Simulation summary

crystal & symmetry & case & method & remark & result & observed \\
\hline
Ni2B & I4/mcm & - & LDA & - & enthalpy of formation -0.4 eV/atom & formation enthalpy = -63.8 kJ/mol (tetragonal, 298 K) \\
MnAl$_{2}$O$_{4}$ spinel & #227 & - & PBE+U & in its own antiferromagnetic order & total magnetic moment per atom 0.0 Bohr magnetons per atom & - \\
pyrite-type NiS$_{2}$ & - & - & revPBE & in its own antiferromagnetic order & total magnetic moment per atom 0.0 Bohr magnetons per atom & - \\
MoPt2-type VPt$_{2}$ & - & - & BEEF-vdW & - & total magnetic moment per atom 0.0 Bohr magnetons per atom & - \\
YAlO3 & Pnma & - & HSEsol & of the electrons alone, at long wavelengths & n 1.93; birefringence Δn 0.0264 & refractive index = 1.95 (single crystal, at 370 nm, Ce-activated), size of the birefringence = 0.017 (single crystal, at 589 nm) \\
Bi2WO6 & Pca21 & - & PBE+D3 & - & calculated smallest direct gap 2.18 eV & - \\
L12-ordered Fe$_{3}$Pt & - & - & revTPSS & - & spin moment per Fe atom 2.76 Bohr magnetons; spin moment per Pt atom 0.40 Bohr magnetons & ordered moment = 2.7 μB (ordered fcc, for Fe), ordered moment = 0.5 μB (ordered fcc, for Pt) \\
Th3Si2 & P4/mbm & - & PBEsol & - & cell volume per atom 25 Å^3/atom & volume = 25.50 Å³/atom (diffraction) \\
P-phase NaNbO3 & Pbcm & - & r²SCAN0 & - & cell volume per atom 12 Å^3/atom & volume = 11.88 Å³/atom (diffraction) \\
double hexagonal close-packed La & - & - & r²SCAN+D3 & - & orientation-averaged shear modulus G 13.5 GPa; E$_{iso}$ 34.0 GPa; isotropic Poisson's ratio 0.255; elastic modulus C$_{11}$ 42.9 GPa; elastic modulus C$_{12}$ 18.1 GPa; elastic modulus C$_{13}$ 9.4 GPa & shear modulus = 15 GPa (298 K), Young's modulus = 38.4 GPa (hexagonal, 298 K), Poisson's ratio = 0.288 (A3 (hexagonal)) \\
Mn$_{3}$B$_{4}$ & #71 & - & revPBE+D3 & - & enthalpy of formation -0.5 eV/atom & formation enthalpy = -236.4 kJ/mol (orthorhombic, 298 K) \\
UAs$_{2}$ & #129 & - & MS2 & - & cell volume per atom 21 Å^3/atom & volume = 21.15 Å³/atom (diffraction) \\
CrF3 & R-3c & - & PBE+U & - & enthalpy of formation -3.1 eV/atom & formation enthalpy = -265.2 kcal/mol (298 K) \\
chalcopyrite AgAlS$_{2}$ & #122 & using the r²SCAN-relaxed structure & an optimally tuned hybrid with spin-orbit coupling & - & calculated E$_{g}$ 3.8 eV & band gap = 3.13 eV (single crystal, room-temperature gap) \\
Cs2Hg3S4 & Ibam & - & r²SCAN0 & - & calculated smallest direct gap 3.82 eV & band gap = 2.81 eV (direct) \\
Ta$_{4}$AlC$_{3}$ & #194 & - & BEEF-vdW & - & elastic modulus C$_{33}$ 377 GPa; elastic modulus C$_{44}$ 175 GPa; elastic modulus C$_{66}$ 146 GPa & - \\